wurtzite CdO (space group P6$_{3}$mc, hexagonal), -1% biaxial strain in the (0001) plane by DFT (PBEsol) → lattice parameter along the a axis 3.601 Å, c 5.759 Å
hexagonal HfN$_{2}$W (space group P-6m2, hexagonal) by DFT-LDA → lattice parameter along the a axis 2.900 Å, c 5.804 Å, ρ 15.34 g/cm³, nearest-neighbor distance averaged over all atoms 2.175 Å, shortest nearest-neighbor distance 2.132 Å
orthorhombic AlAs$_{3}$Ga$_{3}$Sb (space group Pmm2, orthorhombic) by DFT (PBEsol) → lattice parameter along the a axis 4.090 Å, cell length b 8.183 Å, c 5.757 Å, ρ 5.022 g/cm³, nearest-neighbor distance averaged over all atoms 2.475 Å, mean bond length at the As site for 4-fold coordination 2.469 Å
cubic C$_{3}$Ge$_{5}$ (space group P-43m, cubic), nitrogen incorporated on the carbon sublattice (NC), x_N = 16.7% by DFT (PBEsol) → lattice parameter along the a axis 4.869 Å, average nearest-neighbor distance at the 4-coordinate dopant site 2.085 Å, change in average atomic volume 0.009 %
orthorhombic ordered Ge$_{1.5}$Si$_{1.5}$N$_{4}$ (space group Imm2, orthorhombic), aluminum incorporated on the silicon sublattice (AlSi) (6-fold site), 1 in every 6 substituted by DFT (PBE) → lattice parameter along the a axis 5.709 Å, cell length b 5.719 Å, c 8.079 Å, average nearest-neighbor distance at the 6-coordinate dopant site 1.997 Å, change in average atomic volume 1.144 %
α-Si$_{3}$Ta$_{5}$ by DFT (PBEsol) → lattice parameter along the a axis 6.505 Å, c 11.82 Å [expt.: a = 6.517, c = 11.873 Å (diffraction)]
trigonal Li (space group P-3m1, trigonal), substitutional scandium (ScLi), 1 in every 72 substituted by DFT (PBEsol) → lattice parameter along the a axis 3.066 Å, c 5.003 Å, average nearest-neighbor distance at the 12-coordinate dopant site 3.112 Å, change in average atomic volume -0.079 %
cubic AgCdSb (space group F-43m, cubic), tin incorporated on the antimony sublattice (SnSb), 1 in every 8 substituted by DFT (PBE) → lattice parameter along the a axis 6.681 Å, average nearest-neighbor distance at the 4-coordinate dopant site 2.892 Å, change in average atomic volume -0.102 %
cubic ordered Ge$_{2.5}$Si$_{0.5}$N$_{4}$ (space group F-43m, cubic) by DFT (PBE) → lattice parameter along the a axis 8.225 Å
monoclinic C$_{7}$GeSi$_{8}$ (space group Pm, monoclinic), indium incorporated on the silicon sublattice (InSi) (site 1 of 8), 1 in every 16 substituted by DFT (PBE) → lattice parameter along the a axis 7.743 Å, cell length b 3.154 Å, c 7.788 Å, average nearest-neighbor distance at the 4-coordinate dopant site 2.203 Å, change in average atomic volume 2.817 %
tetragonal Ge$_{2}$Pd$_{2}$Sr (space group I4/mmm, tetragonal), gold incorporated on the palladium sublattice (AuPd), 1 in every 10 substituted by r2SCAN meta-GGA → lattice parameter along the a axis 4.422 Å, c 10.26 Å, average nearest-neighbor distance at the 4-coordinate dopant site 2.591 Å, change in average atomic volume 0.764 %
chalcopyrite AgGaTe$_{2}$, tin incorporated on the gallium sublattice (SnGa), 1 in every 8 substituted by DFT (PBEsol) → lattice parameter along the a axis 6.333 Å, c 12.16 Å, average nearest-neighbor distance at the 4-coordinate dopant site 2.873 Å, change in average atomic volume 2.213 %
tetragonal O$_{6}$SnSr$_{2}$Zr (space group I4/m, tetragonal) by r2SCAN meta-GGA → lattice parameter along the a axis 5.742 Å, c 8.277 Å, ρ 5.855 g/cm³, nearest-neighbor distance averaged over all atoms 2.174 Å, mean bond length at the Sr site for 8-fold coordination 2.747 Å
cubic ordered Mg$_{0.75}$Zn$_{0.25}$O (space group Pm-3m, cubic) by DFT (PBE) → lattice parameter along the a axis 4.272 Å
GaAlPAs (space group Pmm2), Se substituting for P, 12.5% Se by r2SCAN meta-GGA → lattice parameter along the a axis 3.984 Å, cell length b 3.937 Å, c 5.557 Å, average nearest-neighbor distance at the 4-coordinate dopant site 2.550 Å, change in average atomic volume 1.123 %
α-CuInSe$_{2}$, lead incorporated on the indium sublattice (PbIn), 1 in every 8 substituted by DFT (PBEsol) → lattice parameter along the a axis 5.790 Å, c 11.67 Å, average nearest-neighbor distance at the 4-coordinate dopant site 2.811 Å, change in average atomic volume 1.301 %